MACE-MPA-0 (machine-learned potential) predicts that orthorhombic Na₃H₂F (space group Immm) (pressure: 1.5 GPa) (remark: without LO-TO splitting) has a highest-frequency Γ mode without LO–TO splitting of 849 1/cm.
DFT (PBEsol) gives hexagonal CaZnGa (space group P6₃/mmc) (remark: without LO-TO splitting) a highest-frequency Γ mode without LO–TO splitting of 206 1/cm.
DFT (PBEsol) gives TaRhCoZn (space group I-4m2) (at 10 GPa) (remark: without LO-TO splitting) a highest-frequency Γ mode without LO–TO splitting of 248 1/cm.
DFT (PBEsol) predicts that chalcopyrite ZnSiP₂ (space group I-42d) (-3% axial strain in the [110] direction) (remark: without LO-TO splitting) has a highest-frequency Γ mode without LO–TO splitting of 493 1/cm. In the lab, unstrained ZnSiP2 (I-42d) shows a highest zone-centre phonon of 494 cm⁻¹ (optical phonon spectroscopy).